Simulation summary

At the r2SCAN level, a Mn_Pd center in intermetallic PdCu6Zn (space group P-6m2, No. 187) (1 out of 6) shows a unit-cell parameter a of 5.160 Å, a unit-cell parameter c of 4.220 Å, a ⟨dNN⟩ (dopant site, 12-fold coordination) of 2.580 Å and a relative change in mean atomic volume of -0.083 %. According to r2SCAN, a Na_Si center (next to 4 Hf and 4 Si) in HfSi2 (hafnium silicide) (space group C2/c, No. 15) (1 out of 20) has a unit-cell parameter a of 3.697 Å, a b-axis length of 14.52 Å, a unit-cell parameter c of 3.667 Å, a ⟨dNN⟩ (dopant site, 8-fold coordination) of 2.804 Å and a relative change in mean atomic volume of 1.361 %. At the r2SCAN level, a Na_Mg center in B4 MgSe (1 out of 18) shows a unit-cell parameter a of 4.234 Å, a unit-cell parameter c of 6.871 Å, a ⟨dNN⟩ (dopant site, 4-fold coordination) of 2.799 Å and a relative change in mean atomic volume of 1.390 %. At the r2SCAN level, ZnS (space group P3m1) shows a unit-cell parameter a of 3.805 Å and a unit-cell parameter c of 24.93 Å. According to r2SCAN, intermetallic TaCu2Al (space group P4mm, No. 99) has a unit-cell parameter a of 2.823 Å, a unit-cell parameter c of 6.948 Å, a mass per unit volume of 10.05 g/cm³, an average nearest-neighbor distance of 2.564 Å and a minimum distance between any two atoms of 2.492 Å. At the r2SCAN level, a Pb_Sr center in Sr2AuBiO6 (strontium gold bismuth oxide) (space group C2/m, No. 12) (1 out of 10) shows a unit-cell parameter a of 11.38 Å, a b-axis length of 5.587 Å, a unit-cell parameter c of 5.140 Å, a ⟨dNN⟩ (dopant site, 5-fold coordination) of 2.537 Å and a relative change in mean atomic volume of 0.141 %. According to r2SCAN, a Ga_Cd center in ordered Mg0.25Cd0.75Te (space group P-43m, No. 215) (1 out of 12) has a unit-cell parameter a of 6.535 Å and a relative change in mean atomic volume of 0.054 %. At the r2SCAN level, an Al_Ga center (next to 8 Ga and 4 Hf) in ordered Hf0.5Zr0.5Ga3 (space group P4/mmm, No. 123) (1 out of 24) shows a unit-cell parameter a of 4.067 Å, a unit-cell parameter c of 8.191 Å, a ⟨dNN⟩ (dopant site, 12-fold coordination) of 2.865 Å and a relative change in mean atomic volume of -0.006 %. At the r2SCAN level, cubic SrRuO3 (space group Pm-3m, No. 221) shows a unit-cell parameter a of 3.938 Å, a mass per unit volume of 6.434 g/cm³, an average nearest-neighbor distance of 2.132 Å and an average nearest-neighbor distance around Ru (CN = 6) of 1.969 Å. In the lab, SrRuO3 (orthorhombic perovskite, Pnma) shows a density of 6518 kg/m³. According to r2SCAN, Nb substituting for V in VIr6Rh (space group P4/mmm) (1 in 4) has a unit-cell parameter a of 3.832 Å, a unit-cell parameter c of 7.677 Å, a ⟨dNN⟩ (dopant site, 12-fold coordination) of 2.726 Å and a relative change in mean atomic volume of 0.994 %. According to r2SCAN, Pd2AuSe3 (palladium gold selenide) (space group P-3m1, No. 164) has a unit-cell parameter a of 7.407 Å and a unit-cell parameter c of 5.049 Å. At the r2SCAN level, a Pt_Au center in intermetallic Au3Cu (space group Pm-3m, No. 221) (1 out of 24) shows a unit-cell parameter a of 4.003 Å, a ⟨dNN⟩ (dopant site, 12-fold coordination) of 2.804 Å and a relative change in mean atomic volume of -0.651 %. According to r2SCAN+D3(BJ), an Al_Si center in 1T-SiTe2 (6.25% Al-doped) has a unit-cell parameter a of 3.786 Å, a unit-cell parameter c of 6.744 Å, a ⟨dNN⟩ (dopant site, 6-fold coordination) of 2.762 Å and a relative change in mean atomic volume of 0.025 %. According to HSE06, ordered Al0.4Ga0.6P (space group Imm2, No. 44) has a unit-cell parameter a of 3.870 Å, a b-axis length of 19.34 Å, a unit-cell parameter c of 5.467 Å, a mass per unit volume of 3.393 g/cm³, an average nearest-neighbor distance of 2.367 Å and an average nearest-neighbor distance around Al (CN = 4) of 2.368 Å. According to r2SCAN, Fe2O3 (iron oxide) (space group R-3c, No. 167) has a unit-cell parameter a of 4.778 Å and a unit-cell parameter c of 13.12 Å. Experiment gives Fe2O3 (R-3c) a = 5.035 Å (hematite). According to r2SCAN, a C_N center (site 2 of 2) in Ga7N2P3As2 (space group P1, No. 1) (1 out of 4) has a unit-cell parameter a of 3.630 Å, a b-axis length of 6.450 Å, a unit-cell parameter c of 11.24 Å, a ⟨dNN⟩ (dopant site, 4-fold coordination) of 2.013 Å and a relative change in mean atomic volume of 0.078 %. According to r2SCAN, a Ga_Si center (5-fold site) in Sr2Pt4NiSi3 (strontium platinum nickel silicide) (space group P-4m2, No. 115) (1 out of 12) has a unit-cell parameter a of 4.292 Å, a unit-cell parameter c of 9.907 Å, a ⟨dNN⟩ (dopant site, 5-fold coordination) of 2.601 Å and a relative change in mean atomic volume of 0.634 %. According to r2SCAN, intermetallic Ta4IrCo (space group P4/mcc, No. 124) has a unit-cell parameter a of 6.189 Å and a unit-cell parameter c of 5.120 Å. According to r2SCAN, a Sn_Ta center in a sheet of PtTa2Se6 (platinum tantalum selenide) (1 out of 6) has a unit-cell parameter a of 3.448 Å, a b-axis length of 19.19 Å, a vertical distance between the top and bottom atoms of 4.042 Å, a ⟨dNN⟩ (dopant site, 7-fold coordination) of 2.792 Å and a relative change in area per atom of 1.869 %. At the PBEsol level, a Sc_La center in La2RhPt3Si4 (lanthanum rhodium platinum silicide) (space group C222, No. 21) (1 out of 6) shows a unit-cell parameter a of 5.891 Å, a b-axis length of 5.924 Å, a unit-cell parameter c of 9.949 Å, a ⟨dNN⟩ (dopant site, 16-fold coordination) of 3.189 Å and a relative change in mean atomic volume of -1.667 %. At the r2SCAN level, In5P2As2Sb (space group Cm, No. 8) shows a unit-cell parameter a of 14.35 Å, a b-axis length of 4.324 Å and a unit-cell parameter c of 10.59 Å. At the r2SCAN level, ZrGa2 (space group Cmmm) shows a unit-cell parameter a of 3.983 Å, a b-axis length of 12.91 Å, a unit-cell parameter c of 4.129 Å, a mass per unit volume of 7.214 g/cm³, an average nearest-neighbor distance of 2.761 Å and a minimum distance between any two atoms of 2.711 Å. Measurements on it find a = 3.994, b = 12.894, c = 4.123 Å (diffraction, on the paper's own axes). According to r2SCAN+D3(BJ), TaSn3S8 (tantalum tin sulfide) (space group P2/m, No. 10) has a unit-cell parameter a of 6.397 Å, a b-axis length of 3.604 Å and a unit-cell parameter c of 11.72 Å. According to r2SCAN, a Cd_Sb center in a sheet of ScSbSe3 (1 out of 4) has a unit-cell parameter a of 3.918 Å, a b-axis length of 6.990 Å, a vertical distance between the top and bottom atoms of 6.543 Å, a ⟨dNN⟩ (dopant site, 3-fold coordination) of 2.590 Å and a relative change in area per atom of -0.438 %.